Computed values

| Compound | Space group | System | Functional | Remark | Result | measured |
|---|---|---|---|---|---|---|
| Cd2SiS4 | I-42m | +2% uniaxial strain along [100] | r²SCAN | - | calculated band gap 2.54 eV | - |
| NaHSe | Ama2, no. 40 | - | PET-MAD-S 1.6 (machine-learned potential) | - | lowest optical phonon frequency at Γ (imaginary shown as negative) 53.41 cm^-1 | - |
| HgCa4O5 | I4/m, no. 87 | - | PBEsol | - | incompressibility 117 GPa | - |
| ordered Ta0.75Nb0.25CoGe | P-43m, no. 215 | [110] axis strained uniaxially by +0.5% | r²SCAN | - | strain energy 0.340 meV/atom; uniaxial stress (tension positive) 1.436 GPa | - |
| CuBiSeO | P4/nmm, no. 129 | biaxially strained by -1.5% in the (001) plane | PET-OMAD-S (machine-learned potential) | - | κl,avg (300 K) 2.043 W/(m·K); 300 K lattice thermal conductivity (LTC) transverse to the c axis 2.615 W/(m·K); phonon thermal conductivity along the c-axis at room temperature 0.898 W/(m·K); isotopically pure lattice thermal conductivity κ_pure at room temperature, averaged over x, y and z 2.046 W/(m·K) | CuBiSeO (P4/nmm): thermal conductivity 0.6 W/(m K) (polycrystal, 298 K, lattice part, undoped); unstrained CuBiSeO (P4/nmm): thermal conductivity 1 W/(m K) (polycrystal, 298 K); unstrained CuBiSeO (P4/nmm): thermal conductivity 1.3 W/(m K) (polycrystal, 97.5% dense, 295 K, less the electrons' part, laser flash with Debye-model heat capacity) |
| Mo2Ru2CN | Imm2 | - | r2SCAN+SOC | - | calculated band gap 0.00 eV | - |
| ZnNiPtMg | I-4m2, no. 119 | - | AM05 | - | mean density of states in a window of roughly ±0.2 eV centred on EF 0.278 states/eV per atom; average band velocity magnitude at EF 8.347 10⁵ m/s | - |
| Mn2CuAgO4 | P-6m2, no. 187 | - | PBEsol | not the ground state; without LO-TO splitting | highest-frequency Γ mode without LO–TO splitting 645 cm^-1 | - |
| BiLi4RbCsSb | Pmm2, no. 25 | at 2 GPa | HSE06 | - | lowest optical phonon frequency at Γ (imaginary shown as negative) 42.87 cm^-1 | - |
| NiCoZrSi2 | I-4m2, no. 119 | [001] axis strained uniaxially by +2% | HSE06 | - | lowest optical phonon frequency at Γ (imaginary shown as negative) 165.4 cm^-1 | - |
| VTiI6 | P-31m, no. 162 | at the lattice parameters of ZrVI6 | HSE06+D3(BJ) | - | max. atomic spin moment ms 2.545 μ_B | - |
| PtCo3Si8 | Pm-3m, no. 221 | - | HISS | - | mean density of states in a window of roughly ±0.4 eV centred on EF 0.218 states/eV per atom; highest Γ-point phonon frequency of the simulation cell 479.8 cm^-1 | - |
| In2CuTi2Zr | I4/mmm, no. 139 | - | BEEF-vdW | - | mean density of states in a window of roughly ±0.4 eV centred on EF 1.019 states/eV per atom | - |
| ordered ZnGeP1.5As0.5 | C2, no. 5 | - | PET-OMAD-S (machine-learned potential) | - | G_VRH 44.68 GPa; modulus of elasticity (Hill average) 112.2 GPa; Poisson's ratio (Voigt–Reuss–Hill average) 0.256; longitudinal wave speed cL in a polycrystal 5.480 km s⁻¹; isotropic aggregate VS 3.139 km s⁻¹; ΘD (elastic) 380.5 K | - |
| Ga4BAs5 | I-4m2 | +2% uniaxial strain along [100] | HSE06 | - | lowest optical phonon frequency at Γ (imaginary shown as negative) 65.64 cm^-1 | - |
| ordered YHf0.5Ti0.5NO2 | C2, no. 5 | - | r²SCAN | - | mean electronic dielectric constant ε∞ 6.010; n∞ (orientational average) 2.451 | - |
| Mn2CaAs2 | P-3m1, no. 164 | biaxially strained by +3% in the (0001) plane | PBEsol | not the ground state; without LO-TO splitting | highest-frequency Γ mode without LO–TO splitting 284 cm^-1 | - |
| P2Te | P2_1/m, no. 11 | at the lattice parameters of P2Se | r2SCAN+rVV10 | - | mean density of states in a window of roughly ±0.2 eV centred on EF 0.235 states/eV per atom | - |
| LaPdZnGe2 | I-4m2 | - | PBEsol | - | elastic tensor component C33 171.3 GPa; elastic tensor component C44 45.36 GPa; isotropically averaged Drude plasma energy 4.038 eV; ab-plane unscreened plasma frequency 4.247 eV; bare c-axis plasma frequency ωp,c 3.582 eV; mean ρ0 × λ over crystal directions 21.50 10⁻¹⁶ Ω m² | - |
| ordered CoPSe0.25S0.75 | R3, no. 146 | +2.4% (10-10) biaxial strain, out-of-plane dimension fixed | PBEsol | doubtful | static dielectric constant κ 28.7 | - |
| zinc-blende GaN | F-43m | at 12 GPa | r²SCAN | without LO-TO splitting | highest-frequency Γ mode without LO–TO splitting 590 cm^-1 | GaN (F-43m) at ambient pressure: highest zone-centre phonon 552 cm⁻¹ |
| Hf4ZnCu | P4/mmm | - | r²SCAN | - | ρλ along the c-axis 31.47 10⁻¹⁶ Ω m² | - |
| ScBiSb2Te6 | R3m | - | rVV10 | - | average volume per atom 33.8 Å3/atom | - |
| AsSeCl | P6_3mc, no. 186 | - | PET-MAD-S 1.6+D3(BJ) (machine-learned potential) | - | G_VRH 18.64 GPa; modulus of elasticity (Hill average) 45.96 GPa; elastic tensor component C11 76.56 GPa; elastic tensor component C12 24.83 GPa; elastic tensor component C13 11.53 GPa; elastic tensor component C33 34.20 GPa | - |
| pyrite-type SiN2 | - | [111] axis strained uniaxially by +1% | PBEsol | without LO-TO splitting | highest-frequency Γ mode without LO–TO splitting 1018 cm^-1 | - |
| In2NiCa | Cmcm, no. 63 | - | MACE-MPA-0 (machine-learned potential) | - | formation energy -0.38 eV atom⁻¹ | - |
| chalcopyrite BeSiN2 | I-42d, no. 122 | - | SOGGA | - | average volume per atom 8.3 Å3/atom | BeSiN2 (Pna21): volume 8.36 Å³/atom (diffraction) |
| YSc2InN4 | P4/mmm | -1% biaxial strain in the (001) plane | SOGGA | without LO-TO splitting | highest-frequency Γ mode without LO–TO splitting 542 cm^-1 | - |
| CaSbN | P2_1/m, no. 11 | - | optB86b-vdW | - | calculated band gap 0.00 eV | - |
| D022 Pt3V | - | +3% (100) biaxial strain, out-of-plane dimension fixed | r²SCAN | - | mean density of states in a window of roughly ±0.2 eV centred on EF 0.803 states/eV per atom; average band velocity magnitude at EF 3.834 10⁵ m/s; spin polarization near EF 46.47 %; max. atomic spin moment ms 1.517 μ_B; strain energy 42.19 meV/atom; mean in-plane stress σ∥ (positive = tensile) 14.02 GPa | unstrained Pt3V (phase not stated): ordered moment 1 μB (for V, 1.7 K, atomically ordered) |
| AuPO4 | I-4, no. 82 | - | PBEsol | doubtful: two programs disagree under PBEsol | κl,avg (300 K) 21.68 W/(m·K); 300 K lattice thermal conductivity (LTC) transverse to the c axis 29.16 W/(m·K); isotopically pure lattice thermal conductivity κ_pure at room temperature, averaged over x, y and z 21.69 W/(m·K) | - |
| Ga3CuNi2 | P-3m1, no. 164 | at the lattice parameters of Ni2CuAl3 | r²SCAN | - | mean density of states in a window of roughly ±0.2 eV centred on EF 0.276 states/eV per atom | - |